First-principles data

1. barium copper sulfide BaCu2S2 [I4/mmm, tetragonal]: DFT-PBE calculated smallest direct gap 0.525 eV [observed: BaCu2S2 (α, Pnma): band gap = 2.3 eV]
2. intermetallic TaMo3 [P4/mmm, tetragonal]: DFT-r2SCAN formation energy -0.13 eV/atom
3. zinc-blende beryllium selenide [F-43m, cubic]: DFT-PBEsol lattice constant a 5.141 Å, density 4.302 g/cm³, mean distance to the nearest neighbour 2.226 Å, shortest distance from Be to its first shell of neighbours 2.226 Å, longest distance from Be to its first shell of neighbours 2.226 Å [observed: a = 5.11 Å (zincblende), density = 4.315 g/cm³ (sphalerite)]
4. Si3GeO8 [Immm]: DFT-PBE (remark: doubtful: it includes the strain energy of another functional's geometry) formation energy -2.31 eV/atom
5. δ-TiCu: DFT-PBEsol lowest optical phonon at the zone centre (negative if imaginary) 202.6 cm⁻¹
6. PbZn2S2Se [I-4m2, tetragonal]: HSE06@PBE calculated band gap 1.69 eV
7. potassium silver bromide K3AgBr4 [Pm-3m, cubic]: DFT-PBE (remark: doubtful: the cell and its end members may not have kept one structure) energy of mixing from AgBr and KBr in the Fm-3m structure 58.02 meV/atom
8. YPtSb [F-43m], at 1.5 GPa: DFT-PBEsol lowest optical phonon at the zone centre (negative if imaginary) 136.6 cm⁻¹, mean lattice thermal conductivity at 300 K 6.044 W/(m K), mean lattice thermal conductivity at 300 K with a single isotope of each element 6.071 W/(m K)
9. intermetallic AlCu [P4/mmm, tetragonal]: DFT-PBEsol (remark: doubtful: the cell and its end members may not have kept one structure) energy of mixing from Cu and Al in the Fm-3m structure -160.0 meV/atom
10. rock-salt strontium sulphide [Fm-3m, cubic], +1% uniaxial strain along [001]: HSE06@PBE calculated band gap 3.48 eV [observed: unstrained SrS (face-centred cubic, Fm-3m): band gap = 4.3 eV]
11. lithium iodide [P6_3mc, hexagonal]: DFT-PBEsol calculated band gap 4.32 eV [observed: LiI (P63mc): optical gap = 6.12 eV (film, exciton spectrum)]
12. vanadium hemicarbide [P-3m1, trigonal]: DFT-PBEsol density of states within about 0.2 eV of the Fermi level 0.518 states/eV per atom